First-principles data

* BO [Pnnm]: r2SCAN meta-GGA frequency of the highest optical mode at q = 0 neglecting LO–TO splitting 1378 cm^-1, Raman efficiency of the most intense line above 50 cm⁻¹ 52.9 10⁻⁹ per cm and steradian, strongest-peak-to-total Raman area ratio A_peak/A_total 34 %, Raman efficiency summed over all non-longitudinal modes above 50 cm⁻¹ 155.9 10⁻⁹ per cm and steradian
* 2H-InCuO₂: r2SCAN+U frequency of the highest optical mode at q = 0 neglecting LO–TO splitting 721 cm^-1, fraction of the total IR intensity in the strongest line 62 %, band strength A of the most intense infrared absorption 1086 km/mol per formula unit, total IR intensity per unit volume 31.99 km/mol per Å³, position of the strongest IR band 377 cm^-1 [observed: InCuO2 (3-layer polytype, R-3m): highest zone-centre phonon 678 cm⁻¹ (powder, Raman)]
* anatase HfO₂: r2SCAN meta-GGA frequency of the highest optical mode at q = 0 neglecting LO–TO splitting 655 cm^-1, dominant Raman peak position (120–400 cm⁻¹ window) 225 cm^-1, Raman efficiency of the most intense line between 120 and 400 cm⁻¹ 34.9 10⁻⁹ per cm and steradian, Raman area ratio A_peak/A_total (strongest peak within 120–400 cm⁻¹ over full spectrum) 7 %, differential Raman cross-section per unit volume summed over all non-LO lines between 120 and 400 cm⁻¹ 51.5 10⁻⁹ per cm and steradian [observed: HfO2 (P21/c): highest zone-centre phonon 773 cm⁻¹ (Raman scattering)]
* BiAl₂InSb₂ [P4̄m2]: r2SCAN+rVV10 frequency of the highest optical mode at q = 0 neglecting LO–TO splitting 324 cm^-1, position of the strongest IR band 298 cm^-1, fraction of the total IR intensity in the strongest line 43 %, band strength A of the most intense infrared absorption 478 km/mol per formula unit, total IR intensity per unit volume 5.76 km/mol per Å³